Calculated properties

Mg5SSe4 (I4/mmm) / DFT-r2SCAN (remark: doubtful) / conduction-band effective mass 0.31 m_0
monoclinic VNi (P2$_1$/m, #11), uniaxial [010] strain of +1.6%, laterally clamped / DFT-r2SCAN / avg. NN distance r$_{NN}$ 2.465 Å / minimum first-shell distance around V 2.465 Å / longest V–X distance (X = first-shell neighbor) 2.769 Å
tetragonal ZrPbO$_4$ (I$\bar{4}$m2, #119), in the ZrSnO$_4$ lattice / SCAN0 / theoretical energy gap 4.14 eV
cubic TiSiO$_4$ (F$\bar{4}$3m, #216), biaxial ε$_∥$ = +3%, (001) plane / DFT-PBEsol (remark: without LO-TO splitting) / maximum zone-center phonon frequency (no LO-TO splitting) 1047 1/cm
Mg3Sc2Ru (P4/mmm) / DFT-HSE06 / lowest zone-center optical phonon frequency (negative if imaginary) 96.16 1/cm
PbGeCl2I2 (P-1), on the lattice of SnPbCl2I2 / DD-PBE0 / theoretical min. direct gap 3.582 eV
cubic Si$_4$C$_3$Ge (P$\bar{4}$3m, #215), biaxial ε$_∥$ = +1.5%, (001) plane / DFT-r2SCAN / theoretical density 3.556 g/cm³ / avg. NN distance r$_{NN}$ 2.006 Å / minimum first-shell distance around Ge 2.207 Å / longest Ge–X distance (X = first-shell neighbor) 2.207 Å / lattice strain perpendicular to the (001) planes -1.036 %
monoclinic ordered In$_{1.5}$Al$_{0.5}$S$_3$ (Cm, #8) / r2SCAN+D3(BJ) / conduction-band effective mass 0.58 m_0
monoclinic Y$_6$C$_3$SeS$_2$ (C2/m, #12) / DFT-PBEsol / formation energy from the elements -1.33 eV atom⁻¹
monoclinic Cu$_2$CdTiS$_2$Se$_2$ (C2, #5) / DFT-r2SCAN / formation energy from the elements -0.79 eV atom⁻¹
tetragonal CrAsSiO (P4/nmm, #129) / DFT-r2SCAN / formation energy from the elements -0.66 eV atom⁻¹
BaCuBi (P-6m2) / vdW-DF2 / average volume per atom 34.5 Å3/atom [experimental value: BaCuBi (P63/mmc): volume 30.43 Å³/atom (diffraction)]
orthorhombic MgCd$_5$S$_6$ (C222, #21) / DFT-r2SCAN / average volume per atom 24.9 Å3/atom
tetragonal ScSbSe (P4/nmm, #129) / WC / density of states within about 0.2 eV of the Fermi energy 0.449 states/eV per atom
tetragonal Rb$_2$KWS$_4$ (I$\bar{4}$2m, #121) / DFT-r2SCAN / density of states within about 0.4 eV of the Fermi energy 0.562 states/eV per atom / ω$_{max}$(Γ) of the simulation cell 430.1 1/cm
trigonal Li$_2$TiN$_2$ (P$\bar{3}$m1, #164), -1.2% uniaxial deformation along [1$\bar{1}$00] / LDA+U / strain energy 1.453 meV per atom / uniaxial stress (tension positive) -4.621 GPa
AgAlS2 (Pna21), at 2 GPa / DFT-HSE06 / theoretical energy gap 3.35 eV [experimental value: AgAlS2 (I-42d) at ambient pressure: band gap 3.13 eV (single crystal, room-temperature gap)]
monoclinic Al$_2$HfO$_5$ (C2/c, #15) / SevenNet-0 (machine-learned potential) / G$_{VRH}$ 98.84 GPa / Young's modulus E in the Hill approximation 252.8 GPa / Poisson's ratio from the Hill-averaged bulk and shear moduli 0.279 / longitudinal wave speed c$_L$ in a polycrystal 7.187 km/s / aggregate shear-wave velocity V$_S$ 3.980 km/s / Θ$_D$ (elastic) 604.9 K
MoSn2S6 (R-3) / PBEsol+DMFT / highest long-lived on-site d-electron moment in the paramagnetic (PM) phase 0.312 μB / largest equal-time local magnetic moment of any d shell 1.861 μB / mass enhancement m*/m 1.169
Zr4Ru (I4/m) / PET-MAD-S 1.6 (machine-learned potential) / lowest zone-center optical phonon frequency (negative if imaginary) 74.33 1/cm
Cd2In3GaO8 (R-3m) / DFT-PBEsol / conduction-band effective mass 0.16 m_0
tetragonal YTaO$_4$ (I4$_1$/amd, #141) / DFT-HSE06 / theoretical energy gap 6.02 eV [experimental value: YTaO4 (phase not stated): optical gap 5.1 eV (absorbance spectrum)]
rhombohedral Ca$_2$ScNbO$_6$ (R$\bar{3}$, #148) / DFT-PBEsol / conduction-band effective mass 0.90 m_0
tetragonal B$_4$P$_2$AsSb (P$\bar{4}$m2, #115) / DFT-PBEsol / C$_{13}$ 74.43 GPa / C$_{33}$ 281.9 GPa / C$_{44}$ 142.2 GPa / Poisson's ratio from the Hill-averaged bulk and shear moduli 0.161 / Vickers hardness (empirical model) 18.93 GPa / longitudinal wave speed c$_L$ in a polycrystal 8.175 km/s